{"compound": "gamma-magnesium orthogermanate", "system": "biaxially strained by +1.5% in the (001) plane", "method": "PBEsol", "calculated minimum direct energy gap [eV]": 3.089, "measured": "Mg2GeO4 (spinel, Fd-3m): optical gap 5.1 eV (film, spectroscopic ellipsometry)"}
{"compound": "Heusler LiPd2Ge", "space_group": "Fm-3m, no. 225", "system": "under uniaxial strain of -1% in the [001] direction", "method": "PET-MAD-S 1.6 (machine-learned potential)", "remark": "without LO-TO splitting", "ω_max(Γ) [cm^-1]": 395}
{"compound": "wurtzite aluminium nitride", "space_group": "P63mc, no. 186", "system": "biaxially strained by -1% in the (0001) plane", "method": "LDA", "CBM effective mass [mₑ]": 0.31}
{"compound": "W3Ta", "space_group": "P42/mmc", "method": "PBEsol", "volume [Å³ per atom]": 16.4}
{"compound": "AuGaPAs", "space_group": "P3m1, no. 156", "method": "PBEsol", "formation energy [eV per atom]": 0.02}
{"compound": "Zr2CB", "space_group": "P-3m1", "system": "on the lattice of Zr2CN", "method": "r²SCAN", "DOS within ~0.2 eV of EF [states/eV per atom]": 0.452, "mean Fermi velocity ⟨vF⟩ [10⁵ m/s]": 4.577, "direction-averaged Drude plasma frequency [eV]": 4.829, "intraband plasma frequency ωp (E ∥ ab) [eV]": 3.681, "c-axis Drude plasma frequency [eV]": 6.547, "product of resistivity and electron mean free path, averaged over directions [10⁻¹⁶ Ω m²]": 11.50}
{"compound": "ordered Mg0.5Cd0.5Te", "space_group": "P-4m2, no. 115", "method": "LAK", "volume [Å³ per atom]": 36.0}
{"compound": "TaMo5Pt2", "space_group": "P-4m2, no. 115", "method": "PBEsol", "second-order elastic constant C33 [GPa]": 480.2, "second-order elastic constant C44 [GPa]": 64.77, "Poisson's ratio νH in the Hill approximation": 0.340, "longitudinal acoustic velocity (polycrystalline average) [km/s]": 5.391, "vt (polycrystal) [km/s]": 2.652, "θD from the mean sound velocity [K]": 355.5}
{"compound": "zinc silicon nitride", "space_group": "P3m1, no. 156", "system": "biaxially strained by -1% in the (10-10) plane", "method": "GLLB-SC", "CBM effective mass [mₑ]": 0.28}
{"compound": "GaAl2SbAs2", "space_group": "I-4m2, no. 119", "method": "HSE06@PBE", "calculated minimum direct energy gap [eV]": 1.635}
{"compound": "indium monoiodide", "space_group": "Cmcm, no. 63", "method": "MS2", "reciprocal of the direction-averaged inverse hole effective mass [mₑ]": 0.180}
{"compound": "RuIrCuAg", "space_group": "P4mm, no. 99", "method": "PBEsol", "ρλ perpendicular to the c-axis [10⁻¹⁶ Ω m²]": 8.192, "c-axis resistivity scaling figure of merit (ρ0λ) [10⁻¹⁶ Ω m²]": 16.64, "Poisson's ratio νH in the Hill approximation": 0.289, "longitudinal acoustic velocity (polycrystalline average) [km/s]": 5.063, "vt (polycrystal) [km/s]": 2.759, "θD from the mean sound velocity [K]": 381.0}
{"compound": "KO3Cl phase II", "space_group": "R3m, no. 160", "method": "MS2", "CBM effective mass [mₑ]": 1.06}
{"compound": "rhombohedral sodium azide", "system": "at 1.5 GPa", "method": "HSE06@PBE", "calculated energy band gap [eV]": 5.20}
{"compound": "CsAu", "space_group": "Pm-3m", "system": "-1.2% uniaxial strain along [001]", "method": "PBEsol", "calculated energy band gap [eV]": 0.75, "measured": "unstrained CsAu (CsCl type, Pm-3m): optical gap 2.6 eV (298 K)"}
{"compound": "rock-salt calcium monotelluride", "space_group": "Fm-3m, no. 225", "system": "at 1 GPa", "method": "r²SCAN", "calculated minimum direct energy gap [eV]": 3.042}
{"compound": "CaRh2P2", "space_group": "I4/mmm", "method": "PET-OMAD-S (machine-learned potential)", "bulk modulus B [GPa]": 140}
{"compound": "BaAu2", "space_group": "P6/mmm, no. 191", "system": "+1% equibiaxial strain in (10-10), other strain components zero", "method": "PBEsol", "λ": 0.306, "conduction-electron mean free path at 300 K [nm]": 12.57}
{"compound": "ordered Mg0.5Zn0.5O", "space_group": "P-6m2, no. 187", "method": "PBEsol on HSE06 bands + spin-orbit coupling", "μn (directional avg., T = 300 K) [cm² V⁻¹ s⁻¹]": 218.4, "basal-plane electron mobility at 300 K [cm² V⁻¹ s⁻¹]": 229.4, "μe along c at 300 K [cm² V⁻¹ s⁻¹]": 196.4, "average electron mobility in the strained plane at 300 K [cm² V⁻¹ s⁻¹]": 229.4, "electron mobility μ⊥ (perpendicular to the strained plane, T = 300 K) [cm² V⁻¹ s⁻¹]": 196.4}
{"compound": "AgAl3", "space_group": "P4/mmm, no. 123", "method": "PBEsol", "DOS within ~0.2 eV of EF [states/eV per atom]": 0.344, "G_VRH [GPa]": 41.21, "Hill-averaged Young's modulus [GPa]": 107.7, "second-order elastic constant C11 [GPa]": 154.8, "second-order elastic constant C12 [GPa]": 66.84, "second-order elastic constant C13 [GPa]": 56.46}
{"compound": "fluorite cadmium difluoride", "space_group": "Fm-3m, no. 225", "system": "at 6 GPa", "method": "WC", "reciprocal of the direction-averaged inverse hole effective mass [mₑ]": 2.793}
{"compound": "zinc-blende boron monophosphide", "system": "at 5 GPa", "method": "GW (G₀W₀@PBE)", "calculated minimum direct energy gap [eV]": 4.371, "measured": "BP (F-43m): smallest direct gap 4.25 eV (film, photo- and electroreflectance)"}
{"compound": "rock-salt BaTe", "space_group": "Fm-3m", "system": "+2% biaxial strain in the (001) plane", "method": "MACE-MPA-0 (machine-learned potential)", "volume [Å³ per atom]": 45.9, "measured": "unstrained BaTe (Fm-3m): volume 42.62 Å³/atom (diffraction)"}
{"compound": "silicon(IV) oxide", "space_group": "Cc, no. 9", "system": "at 6 GPa", "method": "PBEsol", "volume [Å³ per atom]": 12.5, "measured": "SiO2 (Cc) at ambient pressure: volume 14.74 Å³/atom (diffraction)"}
{"compound": "CaCd2P2", "space_group": "P-3m1, no. 164", "system": "biaxially strained by +2.4% in the (0001) plane", "method": "PBEsol", "volume [Å³ per atom]": 22.4, "measured": "unstrained CaCd2P2 (P-3m1): volume 22.28 Å³/atom (diffraction)"}
{"compound": "CaMg2As2", "space_group": "P-3m1", "method": "HSEsol", "calculated minimum direct energy gap [eV]": 2.362}
{"compound": "cristobalite-type boron orthophosphate", "space_group": "I-4, no. 82", "system": "biaxially strained by +2% in the (100) plane", "method": "HSE06@PBE", "calculated minimum direct energy gap [eV]": 9.458}
{"compound": "AlB2-type scandium diboride", "system": "[11-20]–[0001] shear strain: +4.5%", "method": "PBEsol", "λ": 0.307, "conduction-electron mean free path at 300 K [nm]": 13.45}
{"compound": "Li2PdGa", "space_group": "F-43m, no. 216", "method": "PET-OMAD-S (machine-learned potential)", "remark": "without LO-TO splitting", "ω_max(Γ) [cm^-1]": 419}
{"compound": "AlBN2", "space_group": "R3m, no. 160", "system": "biaxially strained by -0.8% in the (0001) plane", "method": "PBEsol", "G_VRH [GPa]": 147.2, "Hill-averaged Young's modulus [GPa]": 372.8, "second-order elastic constant C11 [GPa]": 466.8, "second-order elastic constant C12 [GPa]": 178.3, "second-order elastic constant C13 [GPa]": 105.4}
{"compound": "ordered Rb0.25Li0.75I", "space_group": "Pm-3m, no. 221", "method": "PBEsol", "reciprocal of the direction-averaged inverse hole effective mass [mₑ]": 0.718, "G_VRH [GPa]": 8.84, "Hill-averaged Young's modulus [GPa]": 22.61, "highest Gamma-point phonon wavenumber of the calculated cell [cm^-1]": 163.2, "Poisson's ratio νH in the Hill approximation": 0.279, "longitudinal acoustic velocity (polycrystalline average) [km/s]": 2.765}
{"compound": "CuAu-ordered Ga0.5Al0.5As", "space_group": "P-4m2, no. 115", "system": "under uniaxial strain of -0.8% in the [001] direction", "method": "PBEsol", "average lateral strain [%]": 0.261}